Simulation summary

Calculations on a (100) slab of ordered TaAs$_{0.5}$P$_{0.5}$ [Imm2] (d$_{slab}$ = 6.7 Å) with LDA yield an E$_{vac}$ − E$_F$ of 5.00 eV.
Calculations on a (11$\bar{2}$0) slab of Mg$_2$ZnO$_3$ [P$\bar{3}$m1] (d$_{slab}$ = 7.5 Å) with HSE06 yield a computed min. direct gap of 2.699 eV.
With MACE-MPA-0 (machine-learned potential), we obtain for a neutral Ga vacancy (site 2 of 3) in InGa3Al2Sb6 [P3m1] (36-atom cell, from the pure elements) a ΔE$_f$ of 1.59 eV.
Calculations on Ga substituting for Si (site 5 of 5) in SnGeSi14 [P-42m] (1 in 28) with RPBE yield a computed HOMO-LUMO gap of 0.000 eV.
Calculations on a sheet of Bi2Te3 [R-3m] (3 layers) with PBE yield an electron affinity of 4.43 eV. In experiments on Bi2Te3 (R-3m), the electron affinity is 5.2 eV.
With PET-OMat-S (machine-learned potential), we obtain for a neutral Pd vacancy (V$_{\mathrm{Pd}}$) in CoPdNi [P3m1] (27-atom supercell, elemental reference states) a ΔE$_f$ of 1.25 eV.
With PBE, we obtain for Cu$_6$HfFeSb$_4$ [I4mm] an electronic DOS in a window of about ±0.4 eV centered on the Fermi energy of 0.484 states/eV per atom, a spin polarization P close to the Fermi level of -25.15 %, a maximum atom-resolved spin moment of 2.697 μB and an E$_{mix}$ (ref. Cu$_3$FeSb$_2$ and Cu$_3$HfSb$_2$, both P4mm) of 21.17 meV/atom.
Calculations on a (001) slab of MnP-type platinum monosilicide (d$_{slab}$ = 12.0 Å) with PBE yield a surface energy per unit area of 1.44 J/m².
With LDA, we obtain for a (11$\bar{2}$0) slab of RhCo [P$\bar{6}$m2] (d$_{slab}$ = 6.5 Å) an E$_{vac}$ − E$_F$ of 4.51 eV.
With PBE, we obtain for a (001) slab of Ta$_2$NbGe$_6$ [C222] (d$_{slab}$ = 13.6 Å) an average nearest-neighbor distance ⟨d$_{NN}$⟩ of 2.621 Å, a film thickness t from the outermost nuclear positions of 11.81 Å and a minimum nearest-neighbour distance of 2.574 Å.
Calculations on a neutral Cd vacancy (V$_{\mathrm{Cd}}$) in spinel cadmium aluminum sulfide (28-atom simulation cell) with PBE (remark: doubtful: the moment doesn't fit the electron count, so bands are partly filled on this k-mesh) yield a total spin moment per cell of 1.321 μB and a maximum atom-resolved spin moment of 0.250 μB.
Calculations on Hf-site Zr (Zr$_{\mathrm{Hf}}$) in Hf$_3$NbN$_4$ [Pm$\bar{3}$m] (1 out of 12) with PBE yield an electronic DOS in a window of about ±0.4 eV centered on the Fermi energy of 0.390 states/eV per atom.
Calculations on a sheet of SnSSe [C2/m] (2 layers) with PBE+D3(BJ) yield a cleaving energy of 0.35 J/m².
With PBEsol, we obtain for a (111) slab of L12 FePd$_3$ [Pm$\bar{3}$m] (d$_{slab}$ = 4.4 Å) an average nearest-neighbor distance ⟨d$_{NN}$⟩ of 2.559 Å, a film thickness t from the outermost nuclear positions of 2.240 Å and a minimum nearest-neighbour distance of 2.559 Å.
Calculations on the (11-20) surface of LiOsO3 [R-3c] (7.6 Å film) with PBEsol yield an average nearest-neighbor distance ⟨d$_{NN}$⟩ of 1.861 Å, a film thickness t from the outermost nuclear positions of 7.573 Å and a minimum nearest-neighbour distance of 1.751 Å.
With PBEsol, we obtain for Bi substituting for Te in SnPbTe2 [R-3m] (1 in 14) a substitutional energy of 1.15 eV.
With PET-OMAD-S (machine-learned potential), we obtain for a (001) slab of cubic scandium(III) nitride (d$_{slab}$ = 8.9 Å) a surface energy per unit area of 1.36 J/m².
Calculations on a (110) slab of Pb$_2$Sn$_4$Se$_3$Te$_3$ [P2/m] (d$_{slab}$ = 11.3 Å) with PBEsol yield a surface energy per unit area of 0.41 J/m².
Calculations on Nb substituting for Mo (next to 3 Se and 3 Te) in MoSeTe [P-6m2] (8.33% Nb) with PBE yield a computed HOMO-LUMO gap of 0.000 eV.
With PBEsol, we obtain for InAlO$_3$ [R3c] a C33 of 251.0 GPa, a C44 of 93.66 GPa, a Poisson's ratio (Voigt–Reuss–Hill average) of 0.263, a longitudinal wave speed c$_L$ in a polycrystal of 7.165 km/s, a transverse elastic wave velocity in the polycrystal of 4.061 km/s and an elastic-constant Debye temperature T$_D$ of 619.7 K.
With revPBE, we obtain for a (11$\bar{2}$0) slab of CaGaGeH [P3m1] (d$_{slab}$ = 8.3 Å) an E$_{vac}$ − E$_{VBM}$ of 4.05 eV.
With PBE, we obtain for Si-site Sn (Sn$_{\mathrm{Si}}$) in SrAg$_2$Si$_2$ [I4/mmm] (1 out of 10) a unit-cell parameter a of 4.452 Å, a unit cell dimension c of 10.63 Å, an avg. dopant–NN distance of 2.602 Å and a relative variation of the volume per atom of 2.733 %.
Calculations on Si-site Al (Al$_{\mathrm{Si}}$) in ordered Sn$_{0.5}$Si$_{0.5}$O$_2$ [Pc] (1 out of 4) with LDA yield a total spin moment per cell of 1 μB and a maximum atom-resolved spin moment of 0.372 μB.
Calculations on bismuth selenide iodide [Pnma] with LDA yield a computed energy gap of 1.40 eV. In experiments on BiSeI (Pnma), the band gap is 1.29 eV (powder, diffuse reflectance).